Calculated properties

Task: estimate the r2SCAN meta-GGA result for Y$_4$N$_2$Po$_3$ in No. 12.
Answer: atomic volume 27.1 Å³/atom

Q: What does r2SCAN meta-GGA give for Sn$_6$As$_4$OS in No. 8?
A: The atomic volume is 23.7 Å³/atom.

Q: What does r²SCAN+U give for Sc7IrMo8O32 in P2?
A: The atomic volume is 11.4 Å³/atom.

Task: estimate the r²SCAN+rVV10 result for HfTe8 in P-31m.
Answer: atomic volume 33.5 Å³/atom

Task: estimate the r2SCAN meta-GGA result for Fe$_4$SiSb$_2$ in No. 140.
Answer: atomic volume 15.3 Å³/atom

Task: estimate the r2SCAN meta-GGA result for Ti(CO3)2 in R-3.
Answer: atomic volume 11.7 Å³/atom

Task: estimate the r2SCAN meta-GGA result for Ti$_2$Ni$_3$Pd$_3$ intermetallic in No. 156.
Answer: atomic volume 13.2 Å³/atom

Task: estimate the r2SCAN meta-GGA result for the titanium molybdenum nitride Ti$_{10}$Mo$_6$N$_{15}$ in No. 123.
Answer: atomic volume 9.9 Å³/atom

Q: What does r2SCAN meta-GGA give for Sc$_2$ZrTlP$_2$Se$_2$ in No. 166?
A: The atomic volume is 22.0 Å³/atom.

Task: estimate the r2SCAN meta-GGA result for tetragonal inverse spinel magnesium orthostannate.
Answer: atomic volume 11.5 Å³/atom

Task: estimate the r2SCAN meta-GGA result for Bi2W4Se5S3Br3Cl3 in P3.
Answer: atomic volume 26.4 Å³/atom

Q: What does r2SCAN meta-GGA give for the magnesium niobium nitride MgNb$_{35}$N$_{18}$ in No. 8?
A: The atomic volume is 13.5 Å³/atom.

Task: estimate the r²SCAN+rVV10 result for Ca(HSO$_4$)$_2$ in No. 2.
Answer: atomic volume 12.5 Å³/atom

Task: estimate the r2SCAN meta-GGA result for the nickel germanide Ni$_3$Ge$_2$ in No. 63.
Answer: atomic volume 12.2 Å³/atom

Task: estimate the HSE06 hybrid DFT result for alpha-strontium metatantalate.
Answer: atomic volume 13.2 Å³/atom
In experiments on it, the volume is 13.12 Å³/atom (diffraction).

Q: What does r2SCAN meta-GGA give for the barium bismuth vanadium oxide Ba$_9$BiV$_5$O$_{24}$ in No. 8?
A: The atomic volume is 16.3 Å³/atom.

Task: estimate the DFT (PBEsol) result for Li$_7$BaBi intermetallic in No. 156.
Answer: atomic volume 24.8 Å³/atom

Task: estimate the r2SCAN meta-GGA result for Na$_2$ZnGeO$_4$ in No. 82.
Answer: atomic volume 13.0 Å³/atom
Measurements on Na2ZnGeO4 (Pc) find a volume of 13.26 Å³/atom (diffraction).

Task: estimate the HSE06 hybrid DFT result for Al$_2$GeSe in No. 33.
Answer: atomic volume 23.8 Å³/atom

Q: What does r2SCAN meta-GGA give for the osmium gallium silicide Os$_2$Ga$_5$Si in No. 7?
A: The atomic volume is 17.4 Å³/atom.

Task: estimate the r2SCAN meta-GGA result for BeGa2Al2O7 in P21.
Answer: atomic volume 8.9 Å³/atom

Task: estimate the r2SCAN meta-GGA result for the scandium gallium oxide ScGa$_3$O$_6$ in No. 148.
Answer: atomic volume 10.1 Å³/atom

Q: What does r2SCAN meta-GGA give for the thorium iron phosphide ThFeP in No. 194?
A: The atomic volume is 18.9 Å³/atom.

Task: estimate the r2SCAN meta-GGA result for BaTaO3 in Pn-3.
Answer: atomic volume 15.3 Å³/atom

Task: estimate the r2SCAN meta-GGA result for AgBi$_8$Sc$_7$(BO$_3$)$_{16}$ in No. 2.
Answer: atomic volume 11.5 Å³/atom

Q: What does r²SCAN+U give for the lithium nickel oxide Li$_2$Ni$_{31}$O$_{32}$ in No. 166?
A: The atomic volume is 9.1 Å³/atom.

Q: What does r²SCAN+rVV10 give for MgMnZn$_4$Sn$_6$Sb$_3$As$_9$ in No. 1?
A: The atomic volume is 27.0 Å³/atom.

Q: What does r2SCAN meta-GGA give for the zirconium copper bismuth antimonide Zr$_6$Cu$_3$Bi$_2$Sb$_7$ in No. 115?
A: The atomic volume is 22.6 Å³/atom.

Q: What does r²SCAN+rVV10 give for NaBiTeS in No. 11?
A: The atomic volume is 27.5 Å³/atom.

Q: What does r²SCAN+rVV10 give for TlCd3TiTa3O14 in R-3m?
A: The atomic volume is 12.4 Å³/atom.

Task: estimate the r2SCAN meta-GGA result for Li2Mg3SnP4 in I-42m.
Answer: atomic volume 20.9 Å³/atom

Q: What does HSE06 hybrid DFT give for zinc nitride fluoride (Zn$_2$NF) in No. 33?
A: The atomic volume is 13.7 Å³/atom.